At the PBE0@PBE level, the (0 0 1) surface of monoclinic RbSO2F (space group No. 11) (6.8-Å-thick slab) shows a computed direct band gap of 6.866 eV.

According to PBEsol, the (11$\bar{2}$0) trigonal AlGa$_2$P$_3$ surface (space group P3m1) (3.9 Å film) has a computed direct band gap of 2.044 eV.

At the r2SCAN+D3(BJ) level, a two-dimensional crystal of rhombohedral ScCl$_3$ (space group R$\bar{3}$) (1 layer) shows a computed direct band gap of 4.354 eV.

According to HSE06@PBE, In6Se5S (space group Cm) has a computed direct band gap of 0.971 eV.

According to HSE06@PBE, the (11$\bar{2}$0) rhombohedral Cs$_2$O surface (space group R$\bar{3}$m) (4.2 Å film) has a computed direct band gap of 1.950 eV. Measurements on bulk Cs2O (R-3m) find a smallest direct gap of 2.2 eV (powder, 4.2 K, optical absorption).

At the revTPSS level, the (010) monoclinic ordered In$_{0.25}$Ga$_{0.75}$As surface (space group Cm) (4.1 Å film) shows a computed direct band gap of 1.868 eV. Measurements on In0.25Ga0.75As (alloy, F-43m) find a band gap of 1.18 eV (film, strained on GaAs, optical measurement).

According to HSE06@PBE, the (001) rocksalt CaSe surface (space group Fm$\bar{3}$m) (8.9 Å film) has a computed direct band gap of 3.445 eV. Experiment gives bulk CaSe (Fm-3m) a smallest direct gap of 4.9 eV.

At the r²SCAN level, the (010) surface of In4AlSb5 (space group Cm) (4.6 Å film) shows a computed direct band gap of 1.622 eV.

According to rev-vdW-DF2, a two-dimensional crystal of orthorhombic ordered W$_{0.5}$Mo$_{0.5}$Te$_2$ (space group Pmma) (2 layers) has a computed direct band gap of 1.010 eV.

At the PBE0@PBE level, Al2PAs (space group Cm) shows a computed direct band gap of 3.129 eV.

According to PBE0@PBE, a two-dimensional crystal of 1T-GeI$_2$ (1 layer) has a computed direct band gap of 3.984 eV. Experimentally, bulk GeI2 (P-3m1) has a band gap of 2.59 eV (optical measurement).

According to SCAN, half-Heusler SnAuY (space group F$\bar{4}$3m) has a computed direct band gap of 0.886 eV.

At the PBE level, GaSc2N3 (space group P-3m1) shows a computed direct band gap of 2.020 eV.

At the PW91 level, the (110) surface of anatase-type ZrO2 (space group I41/amd) (7.1 Å film) shows a computed direct band gap of 3.230 eV. In experiments on bulk ZrO2 (monoclinic, P21/c), the smallest direct gap is 5.3 eV (electron energy loss spectroscopy).

According to HSE06@PBE, the (11-20) surface of Al2O3 (space group R-3) (4.8 Å film) has a computed direct band gap of 5.199 eV. Measurements on bulk Al2O3 (sapphire, R-3c) find a band gap of 8.86 eV (perpendicular orientation).

At the HSE06 level, ScGaN2 (space group Pmmn) shows a computed direct band gap of 2.745 eV.